DFT results

| Compound | Symmetry | Case | Functional | Remark | Result | experiment |
|---|---|---|---|---|---|---|
| keatite (silica) | P43212 | V(O) (q = 0) (site 1 of 3), 36-atom supercell | HISS | - | computed largest eigenvalue gap in the neighborhood of the Fermi level 7.637 eV; computed energy separation between the highest filled and lowest empty states 7.637 eV | undoped SiO2 (amorphous): band gap = 8.9 eV (approximate) |
| Hg3Se2Te | Pmm2 | V(Se) (q = 0) (site 2 of 3), 24-atom supercell | PBE0-1/3 | - | computed largest eigenvalue gap in the neighborhood of the Fermi level 1.385 eV; computed energy separation between the highest filled and lowest empty states 1.385 eV | - |
| GaSc5N6 | Pmmm | - | HSE06 | - | computed largest eigenvalue gap in the neighborhood of the Fermi level 1.348 eV; computed energy separation between the highest filled and lowest empty states 1.348 eV | - |
| alpha-silver gallium oxide | - | Ti(Ag), 1 of 7 replaced | HSE06 | doubtful: the moment doesn't fit the electron count, so bands are partly filled on this k-mesh | computed largest eigenvalue gap in the neighborhood of the Fermi level 1.301 eV; computed energy separation between the highest filled and lowest empty states 0.000 eV; net μ_spin per cell 2.75 Bohr magnetons; highest spin moment of any atom 1.617 Bohr magnetons | undoped AgGaO2 (R-3m): optical gap = 2.38 eV (optical onset) |
| zinc oxide | Pbca | V(O) (q = 0), 32-atom supercell | revM06 | - | computed largest eigenvalue gap in the neighborhood of the Fermi level 4.473 eV; computed energy separation between the highest filled and lowest empty states 4.473 eV | undoped ZnO (wurtzite, P63mc): band gap = 3.2 eV |
| HfPbK2Se4 | P2/m | - | HSE06 | - | computed largest eigenvalue gap in the neighborhood of the Fermi level 1.165 eV; computed energy separation between the highest filled and lowest empty states 1.165 eV | - |
| silver thioarsenate | Pmn21 | Cu(As), 1 of 4 replaced | r²SCAN+D3(BJ) | - | computed largest eigenvalue gap in the neighborhood of the Fermi level 0.484 eV; computed energy separation between the highest filled and lowest empty states 0.000 eV | - |
| Pb3SnSe2Te2 | P4mm | neutral Sn-on-Pb antisite (site 2 of 3), 32-atom cell | HSE12 | - | computed largest eigenvalue gap in the neighborhood of the Fermi level 0.387 eV; computed energy separation between the highest filled and lowest empty states 0.387 eV | - |
| spinel zinc gallate | Fd-3m | W(Zn), 1 of 4 replaced | BEEF-vdW | doubtful: the moment doesn't fit the electron count, so bands are partly filled on this k-mesh | computed largest eigenvalue gap in the neighborhood of the Fermi level 2.388 eV; computed energy separation between the highest filled and lowest empty states 0.000 eV | - |
| ordered W0.5Mo0.5S0.5Te1.5 | Cm | Cr(W), 1 of 4 replaced | HSE06 | - | computed largest eigenvalue gap in the neighborhood of the Fermi level 0.634 eV; computed energy separation between the highest filled and lowest empty states 0.634 eV | - |
| ordered AgGaS0.5Te1.5 | C2 | - | PBEsol | - | computed largest eigenvalue gap in the neighborhood of the Fermi level 0.386 eV; computed energy separation between the highest filled and lowest empty states 0.386 eV | - |
| sodium yttrium pyrophosphate | P21 | - | HSE06 | - | computed largest eigenvalue gap in the neighborhood of the Fermi level 7.157 eV; computed energy separation between the highest filled and lowest empty states 7.157 eV | - |
| Sc4InGaON5 | Cm | far pair | r2SCAN | - | computed largest eigenvalue gap in the neighborhood of the Fermi level 1.419 eV; computed energy separation between the highest filled and lowest empty states 0.000 eV | - |
| Cd7HgS7Se | R3m | neutral Cu interstitial, 48-atom cell | MS1 | - | computed largest eigenvalue gap in the neighborhood of the Fermi level 0.337 eV; computed energy separation between the highest filled and lowest empty states 0.000 eV | - |
| K4H3Cl | Cmmm | - | AM05 | - | computed largest eigenvalue gap in the neighborhood of the Fermi level 3.623 eV; computed energy separation between the highest filled and lowest empty states 3.623 eV | - |
| Zn2CdO3 | Pm | Al(Zn) (site 2 of 4), 1 of 8 replaced | HSE06 | - | computed largest eigenvalue gap in the neighborhood of the Fermi level 1.387 eV; computed energy separation between the highest filled and lowest empty states 0.000 eV | - |
| Zn4Cd2MgTe7 | R3m | - | HSE06 | - | computed largest eigenvalue gap in the neighborhood of the Fermi level 1.744 eV; computed energy separation between the highest filled and lowest empty states 1.744 eV | - |
| TaAlMg2N4 | Pmn21 | - | r2SCAN | - | computed largest eigenvalue gap in the neighborhood of the Fermi level 3.938 eV; computed energy separation between the highest filled and lowest empty states 3.938 eV | - |
| Ta3YN6 | P21/m | P(N) (site 6 of 6), 1 of 24 replaced | DD-r²SCANH | - | computed largest eigenvalue gap in the neighborhood of the Fermi level 1.015 eV; computed energy separation between the highest filled and lowest empty states 1.015 eV | - |
| ordered K0.5Na0.5RuO3 | C2/c | Li(Na), 25% Li doping | r²SCAN+D3(BJ) | not the ground state | computed largest eigenvalue gap in the neighborhood of the Fermi level 0.876 eV; computed energy separation between the highest filled and lowest empty states 0.876 eV | - |
| monoclinic ZrO2 | P21/c | Ru substituting for Zr, 25% Ru | HISS | - | computed largest eigenvalue gap in the neighborhood of the Fermi level 2.890 eV; computed energy separation between the highest filled and lowest empty states 2.890 eV; net μ_spin per cell 2 Bohr magnetons; highest spin moment of any atom 1.352 Bohr magnetons | undoped ZrO2 (monoclinic, P21/c): band gap = 5.83 eV (direct) |
| Ba2KO6I | R-3 | - | DSH | - | computed largest eigenvalue gap in the neighborhood of the Fermi level 6.900 eV; computed energy separation between the highest filled and lowest empty states 6.900 eV | - |
| sodium tetraselenide | I-42d | Sr(Na) (site 1 of 2), 1 of 16 replaced | MVS | - | computed largest eigenvalue gap in the neighborhood of the Fermi level 1.481 eV; computed energy separation between the highest filled and lowest empty states 0.000 eV | - |
| AlGa5As5Sb | Pm | O(i) (q = 0), 24-atom supercell | r2SCAN | - | computed largest eigenvalue gap in the neighborhood of the Fermi level 0.681 eV; computed energy separation between the highest filled and lowest empty states 0.681 eV | - |